Simulation summary

alpha-cristobalite silica [P4_12_12] / PET-OMAD-S (machine-learned potential) / single-crystal elastic constant C44: 67.72 GPa [lab value: C44 67.2 GPa (single crystal, Brillouin scattering)]